| Formula | Space group | System | Functional | Remark | Result | experiment |
|---|---|---|---|---|---|---|
| LiIn | Fd3̄m | - | SevenNet-l3i5 (machine-learned potential) | - | energy of formation -0.27 eV per atom | - |
| zinc tin nitride (ZnSnN₂) | R3m | - | LDA | doubtful: it includes the strain energy of another functional's geometry | energy of formation -0.12 eV per atom | - |
| GaAl3N4 | P-4m2 | - | PBEsol+D3 | - | calculated band gap 3.15 eV | Al0.75Ga0.25N (alloy, wurtzite, P63mc): band gap = 5.25 eV (film, 300 K, deep-UV photoluminescence) |
| TaW2MoS8 | Pmm2 | +2.4% uniaxial strain along [100] | LDA | - | density of states within about 0.4 eV of the Fermi level 0.220 states/eV per atom | - |
| Ag₂CuAl₂ | Immm | +1% (001) biaxial strain, out-of-plane dimension fixed | PBE | - | mean distance to the nearest neighbour 2.679 Å; shortest distance from Al to its first shell of neighbours 2.619 Å; longest distance from Al to its first shell of neighbours 3.011 Å | - |
| tin tetrafluoride (SnF₄) | I4/mmm | biaxially strained by +1.6% in the (001) plane | rev-vdW-DF2 | - | energy relative to the unstrained cell 4.428 meV/atom; mean in-plane stress, positive in tension 4.038 GPa | - |
| Hg₆S₂Se₃Te | P3m1 | - | PET-MAD-S 1.6 (machine-learned potential) | - | volume 29.4 Å³ per atom | - |
| YGaN₂ | R3̄m | - | PBEsol | without LO-TO splitting | top optical phonon 585 cm⁻¹ | - |
| Pt₂Al₉ | P2₁/c | +2.25% (001) biaxial strain, out-of-plane dimension fixed | PBEsol | - | mean distance to the nearest neighbour 2.590 Å; shortest distance from Al to its first shell of neighbours 2.556 Å; longest distance from Al to its first shell of neighbours 3.236 Å | - |
| lanthanum metaphosphate (LaP₃O₉) | C222₁ | - | SevenNet-l3i5 (machine-learned potential) | - | energy of formation -2.54 eV per atom | - |
| CdSn₃O₄ | P4mm | - | rev-vdW-DF2 | - | density of states within about 0.2 eV of the Fermi level 0.067 states/eV per atom | - |
| Al₈P₂As₃Sb₃ | P3m1 | - | LDA | - | energy of formation -0.34 eV per atom | - |